First-principles data

ilmenite-type ZnTiO₃ (+0.75% uniaxial deformation along [0001]) was studied in rigid-ion Morse (force field), where its V/N equals 10.4 Å^3/atom.
TiZr3O8 [I-42m] was studied in PET-MAD-S 1.6+D3(BJ) (machine-learned potential), where its V/N equals 11.0 Å^3/atom.
Within r2SCAN+SOC, Ga₃AlN₂Sb₂ [R3m, No. 160] is found to have a V/N of 18.3 Å^3/atom.
MgZn₅O₆ [P3̄m1, No. 164] (P = 12 GPa) was studied in r2SCAN, where its V/N equals 9.1 Å^3/atom.
Mg₂SnGeP₄ [I4̄, No. 82] was studied in r2SCAN, where its V/N equals 23.4 Å^3/atom.
Within HSE06, La3GeSe2 [C2/m] is found to have a V/N of 29.2 Å^3/atom.
AlB2-type CaSi₂ (P = 10 GPa) was studied in BLYP, where its V/N equals 18.6 Å^3/atom. Experimentally, CaSi2 (P-3m1) at ambient pressure has a volume of 22.25 Å³/atom (diffraction).
Within PET-MAD-S 1.6 (machine-learned potential), MgLaAuGe₂ [I4̄m2, No. 119] is found to have a V/N of 21.2 Å^3/atom.
tetradymite-type Bi2Te2Se [R-3m] (+3% uniaxial strain along [1-100]) was studied in rVV10, where its V/N equals 34.3 Å^3/atom.
GaAl2InPAs3 [Pm] was studied in PBEsol, where its V/N equals 23.3 Å^3/atom.
Within PBEsol, NaCdBi [F4̄3m, No. 216] is found to have a V/N of 29.3 Å^3/atom.
V2CuCS2 [P3m1] was studied in TM (remark: doubtful: the cell isn't fully relaxed), where its V/N equals 12.5 Å^3/atom.
Within HSE12, CaScCu₂Al₂ [P3̄m1, No. 164] is found to have a V/N of 19.6 Å^3/atom.
Within r2SCAN, In₂GaAl₂Sb₅ [R3m, No. 160] (P = 1 GPa) is found to have a V/N of 31.0 Å^3/atom.
Au₂Al [Fm3̄m, No. 225] was studied in HISS, where its V/N equals 18.4 Å^3/atom.
Within r2SCAN+D3(BJ), BaCu2GeS3Se [P1] (-1% biaxial strain in the (100) plane) is found to have a V/N of 22.2 Å^3/atom.
NaLiAgSb [F4̄3m, No. 216] was studied in PBEsol, where its V/N equals 19.5 Å^3/atom.
NaAgAu2Se2 [C2/m] was studied in r2SCAN, where its V/N equals 26.7 Å^3/atom.
CdSc₃O [Pm3̄m, No. 221] was studied in MS1, where its V/N equals 17.7 Å^3/atom.
Cd₂SSe [P4̄m2, No. 115] (ε_biax = +1.5% in the (110) plane) was studied in r2SCAN, where its V/N equals 27.3 Å^3/atom.
TiCo₃ [R3̄m, No. 166] was studied in r2SCAN+rVV10 (remark: doubtful), where its V/N equals 11.4 Å^3/atom. Measurements on TiCo3 (Pm-3m) find a volume of 11.80 Å³/atom (diffraction).
Ca₂SnSe₃ [P3̄m1, No. 164] was studied in PET-OMAD-S (machine-learned potential), where its V/N equals 25.9 Å^3/atom.
Y2InCu3O6 [C2/m] (at 4 GPa) was studied in PET-MAD-S 1.6+D3(BJ) (machine-learned potential), where its V/N equals 14.2 Å^3/atom.
TiRuRhAl [P4mm, No. 99] was studied in PET-OMAD-S (machine-learned potential), where its V/N equals 13.7 Å^3/atom.